- rutile tungsten(IV) oxide [P42/mnm, #136], -1.2% (001) biaxial strain: DFT-LDA strain energy Es 7.277 meV/atom, average in-plane normal stress (+ tensile, − compressive) -9.054 GPa
- α-quartz silicon(IV) oxide, +2% (0001) biaxial strain: non-SCC DFTB (tight binding) (remark: without LO-TO splitting) highest phonon wavenumber at q = 0 (without LO–TO splitting) 1188 cm^-1 [experiment: unstrained SiO2 (P3221): highest zone-centre phonon 1157 cm⁻¹ (1.5 K, infrared reflectivity fit)]
- ZrVCl6 [Fm-3m, #225]: DFT (PBEsol) (remark: not the ground state) mass per unit volume 2.571 g cm⁻³, average nearest-neighbor distance 2.413 Å, a 9.715 Å, average of the 6 shortest interatomic distances from the V site 2.408 Å
- In4GaP2Sb3 [R3m, #160], uniaxially strained by +1.6% along [0001]: PBE+D3(BJ) volume 30.5 A^3/atom
- HfTiTa2Si4 [Pmm2]: r²SCAN+rVV10 electronic density of states near the Fermi level (within about 0.2 eV) 0.440 states/eV per atom
- AlGaNSb [Pc, #7]: LAK electronic density of states near the Fermi level (within about 0.4 eV) 0.074 states/eV per atom
- TiGeO4 [Cmmm, #65]: HSEsol computed Eg (direct) 2.738 eV
- Zn2SSe [Cm, #8], +0.5% (100) biaxial strain: DFT (PBEsol) conduction-band effective mass 0.13 m₀
- Mg2AlVO6 [Cc]: PBEsol0 computed Eg (direct) 5.331 eV
- HfGeSiO6 [P2]: HSE06@PBE computed Eg (direct) 6.405 eV
- La4N3F3 [P2/m, #10]: DFT (PBE) a 6.491 Å, lattice parameter b 3.926 Å, c lattice constant 7.091 Å, mass per unit volume 6.016 g cm⁻³, average nearest-neighbor distance 2.440 Å, conventional unit cell angle β 91.18 °
- ZrTi3S8 [C222, #21]: DFT (r2SCAN) a 6.919 Å, lattice parameter b 10.55 Å, c lattice constant 6.927 Å, mass per unit volume 3.226 g cm⁻³, average nearest-neighbor distance 2.414 Å, minimum first-shell distance around Zr 2.517 Å
- Co3Au [Pm-3m, #221], uniaxial ε_[111] = +4.5%, ε⊥ = 0: DFT (PBEsol) magnetic moment 1.35 μ_B/atom
- CsPbI2Br [Pmmm, #47], Pmmm prior to relaxation: PET-OMat-S+D3(BJ) (machine-learned potential) volume 44.8 A^3/atom [experiment: CsPbI2Br (P21/m): volume 48.16 Å³/atom (295 K, diffraction)]
- manganese gallium oxide [Fd-3m, #227]: DFT (PBEsol) volume 10.7 A^3/atom
- YInAl2N4 [Pmmm]: revTPSS computed Eg (direct) 1.280 eV